First-principles data

When In3Al3PN5 [P3m1] is calculated with MACE-MPA-0 (machine-learned potential), the lowest optical phonon at the zone centre (negative if imaginary) is 45.97 cm⁻¹.
We ran DFT (r2SCAN) on vanadium metal [P6/mmm] and found that its lowest optical phonon at the zone centre (negative if imaginary) is -188.2 cm⁻¹.
We ran DFT-PBEsol on AgSbO2 [C2/c] (on the lattice of NaSbO2) and found that its lowest optical phonon at the zone centre (negative if imaginary) is 36.15 cm⁻¹.
We ran hybrid DFT (HSE06) on Sc3Pt2 [P-3m1] and found that its lowest optical phonon at the zone centre (negative if imaginary) is 97.05 cm⁻¹.
We ran optPBE-vdW on Hf3Te2 [I4/mmm] and found that its lowest optical phonon at the zone centre (negative if imaginary) is 55.88 cm⁻¹.
When AgAlO2 [P63/mmc] (+2% biaxial strain in the (0001) plane) is calculated with DFT (r2SCAN), the lowest optical phonon at the zone centre (negative if imaginary) is 48.78 cm⁻¹, the mean lattice thermal conductivity at 300 K is 32.48 W/(m K), the lattice thermal conductivity across the c axis at 300 K is 32.10 W/(m K), the lattice thermal conductivity along the c axis at 300 K is 33.25 W/(m K) and the mean lattice thermal conductivity at 300 K with a single isotope of each element is 32.84 W/(m K).
We ran DFT (r2SCAN) on hexagonal lithium iodate (+1.6% biaxial strain in the (0001) plane) and found that its lowest optical phonon at the zone centre (negative if imaginary) is 82.82 cm⁻¹, its mean lattice thermal conductivity at 300 K is 1.692 W/(m K), its lattice thermal conductivity across the c axis at 300 K is 1.633 W/(m K), its lattice thermal conductivity along the c axis at 300 K is 1.811 W/(m K) and its mean lattice thermal conductivity at 300 K with a single isotope of each element is 1.695 W/(m K). Experiment gives unstrained LiIO3 (P63) a thermal conductivity of 1.27 W/(m K) (in the basal plane, 298 K). Experiment gives unstrained LiIO3 (α, P63) a thermal conductivity of 0.65 W/(m K) (single crystal, along c).
We ran SevenNet-l3i5 (machine-learned potential) on Ni3FeCo4 [Im-3m] and found that its lowest optical phonon at the zone centre (negative if imaginary) is -133.8 cm⁻¹.
We ran DFT (r2SCAN) on GaAl4P5 [I-4] (+1.6% biaxial strain in the (001) plane) and found that its lowest optical phonon at the zone centre (negative if imaginary) is 148.8 cm⁻¹, its mean lattice thermal conductivity at 300 K is 41.70 W/(m K), its lattice thermal conductivity across the c axis at 300 K is 42.46 W/(m K), its lattice thermal conductivity along the c axis at 300 K is 40.17 W/(m K) and its mean lattice thermal conductivity at 300 K with a single isotope of each element is 42.64 W/(m K).
We ran DFT (r2SCAN) on InCdAgSe3 [Cm] and found that its lowest optical phonon at the zone centre (negative if imaginary) is 25.64 cm⁻¹, its mean lattice thermal conductivity at 300 K is 1.456 W/(m K) and its mean lattice thermal conductivity at 300 K with a single isotope of each element is 1.462 W/(m K).
When InGaSb2O8 [P-1] is calculated with MACE-MPA-0 (machine-learned potential), the lowest optical phonon at the zone centre (negative if imaginary) is 110.3 cm⁻¹.
We ran DFT-PBEsol on TlLiS [P3m1] and found that its lowest optical phonon at the zone centre (negative if imaginary) is 109.4 cm⁻¹, its mean electronic relative permittivity is 7.568 and its long-wavelength refractive index (mean over directions) is 2.751.